Calculated properties

SevenNet-0 (machine-learned potential) run on MoMnNi2 (P4/mmm) (remark: not the ground state; doubtful: it relaxed to a cell whose proportions differ from the given one's by over 8%) finished: Voigt–Reuss–Hill shear modulus = 37.34 GPa, isotropic Young's modulus in the Voigt–Reuss–Hill (VRH) scheme = 103.0 GPa, C11 = 148.4 GPa, C12 = 124.8 GPa, C13 = 144.4 GPa, C33 = 212.1 GPa
DFT-LDA run on HfVRe (No. 74) finished: calculated bandgap = 0.00 eV
PET-OMat-S (machine-learned potential) run on NbAl₅ (No. 167) finished: mean atomic volume = 16.4 Å3/atom
GGA-PBE run on Pt₄SiGe₃ (No. 6), +1% biaxial strain in the (100) plane finished: DOS near EF (about ±0.2 eV) = 0.256 states/eV per atom
GGA-PBE run on Sr₂ZrPbO₆ (No. 38) finished: calculated direct gap Eg,dir = 1.417 eV
r2SCAN meta-GGA run on GaBiO4 (P3121), -3% biaxial strain in the (0001) plane (remark: doubtful) finished: harmonic average of the effective mass of holes over crystal directions = 2.038 m_e
r2SCAN+D3(BJ) run on Li₄MgZnSiGeO₈ (No. 6) finished: calculated bandgap = 4.57 eV
GGA-PBE run on Pb₂HfTiO₆ (No. 160) finished: mean atomic volume = 13.7 Å3/atom
optB86b-vdW run on PbSiCSn (No. 156) (remark: doubtful: it includes the strain energy of another functional's geometry) finished: enthalpy of formation = 0.36 eV atom⁻¹
PET-OMAD-S (machine-learned potential) run on TiSi (titanium monosilicide) (No. 65), -1.2% biaxial strain in the (100) plane finished: mean atomic volume = 14.0 Å3/atom
PW91 run on PtPd₂NiSi₄ (No. 99) (remark: doubtful: the k-mesh, or the interpolation on it, may be too coarse) finished: DOS near EF (about ±0.2 eV) = 0.267 states/eV per atom
GGA-PBEsol run on BN (boron nitride), 2D slab finished: average in-plane Young's modulus of the sheet = 276.8 N/m
GGA-PBE run on V₅Cd₂C₃ (No. 166) finished: cell length a = 2.988 Å, c-axis length = 48.70 Å
GGA-PBEsol run on PdNi₆ (No. 71), +1.6% biaxial strain in the (010) plane finished: cell length a = 2.568 Å, cell parameter along the b axis = 3.385 Å, c-axis length = 17.96 Å, density = 9.752 g/cm3, average nearest-neighbour interatomic distance = 2.459 Å, min. Ni–1NN distance = 2.440 Å
r2SCAN meta-GGA run on TiTaSiGe (No. 25), -1% uniaxial strain along [010] finished: cell length a = 3.572 Å, cell parameter along the b axis = 7.552 Å, c-axis length = 4.680 Å, density = 8.668 g/cm3, average nearest-neighbour interatomic distance = 2.588 Å, min. Si–1NN distance = 2.546 Å
GGA-PBEsol run on InAl₃O₆ (No. 146) finished: bulk modulus B = 214 GPa
GGA-PBEsol run on InAlN₂ (No. 156) finished: mean atomic volume = 12.9 Å3/atom
PBE+U run on FeF2 (P42/mnm) finished: mean atomic volume = 12.8 Å3/atom [experiment: volume 12.17 Å³/atom (diffraction)]
SevenNet-l3i5 (machine-learned potential) run on InGaS₃ (No. 12) finished: enthalpy of formation = -0.48 eV atom⁻¹
GGA-PBEsol run on Ni₂CuSn (No. 216), at 3 GPa finished: mean atomic volume = 12.7 Å3/atom [experiment: Ni2CuSn (Fm-3m) at ambient pressure: volume 13.05 Å³/atom (diffraction)]
GGA-PBEsol run on Si₅C₃Ge₂ (No. 8), +2.4% uniaxial strain along [001] finished: cell length a = 12.13 Å, cell parameter along the b axis = 3.108 Å, c-axis length = 8.856 Å, density = 3.839 g/cm3, average nearest-neighbour interatomic distance = 2.012 Å, min. C–1NN distance = 1.860 Å
GGA-PBE run on alpha-moly disilicide (No. 139) (remark: without LO-TO splitting) finished: highest phonon wavenumber at q = 0 (without LO–TO splitting) = 422 1/cm [experiment: highest zone-centre phonon 440 cm⁻¹ (Raman scattering)]
GGA-PBEsol run on YGaAlN₃ (No. 44) finished: harmonic average of the effective mass of holes over crystal directions = 0.404 m_e
MACE-MPA-0 (machine-learned potential) run on Fe3PtNi4 (R-3m), +1.5% biaxial strain in the (0001) plane finished: E_strain = 5.728 meV/atom, average in-plane stress (tensile positive) = 4.884 GPa
GGA-PBEsol run on Ti₃GeO₈ (No. 6), +2% uniaxial strain along [010] finished: harmonic average of the effective mass of holes over crystal directions = 2.095 m_e, E_strain = 2.238 meV/atom, stress along the uniaxial loading direction (positive for tension) = 2.610 GPa
MS2 run on Pb₂GeSe₃ (No. 164), P-3m1 order with 17% unlike pairs (remark: doubtful: it includes the strain energy of another functional's geometry) finished: total energy with respect to the P3̄m1 configuration with 33% unlike-atom pairs = 1.439 meV/atom
rev-vdW-DF2 run on NbPtS₂Se₂ (No. 156) finished: C33 = 37.31 GPa, C44 = 18.94 GPa, Poisson's ratio (Hill) = 0.234
GGA-PBE run on Ga₃NO₃ (No. 166), +2% uniaxial strain along [11-20], other dimensions held finished: E_strain = 3.990 meV/atom, stress along the uniaxial loading direction (positive for tension) = 6.207 GPa
revPBE run on L12 TiNi₃ finished: mean atomic volume = 12.0 Å3/atom [experiment: TiNi3 (P63/mmc): volume 11.67 Å³/atom (diffraction)]
GGA-PBE run on MgZrTa₂O₈ (No. 8), +1% biaxial strain in the (001) plane finished: electron effective mass = 1.48 m_e
CHGNet 0.3.0 (machine-learned potential) run on Mg₃Cd (No. 221), on the lattice of Mg3Tm finished: Voigt–Reuss–Hill shear modulus = 6.35 GPa, isotropic Young's modulus in the Voigt–Reuss–Hill (VRH) scheme = 17.41 GPa, C11 = 28.53 GPa, C12 = 19.45 GPa, C44 = 7.94 GPa, Poisson's ratio (Hill) = 0.371
GGA-PBEsol run on Ti₃Al (trititanium aluminide) (No. 194), +3.6% shear strain between [0001] and [1-100] (remark: without LO-TO splitting) finished: highest phonon wavenumber at q = 0 (without LO–TO splitting) = 323 1/cm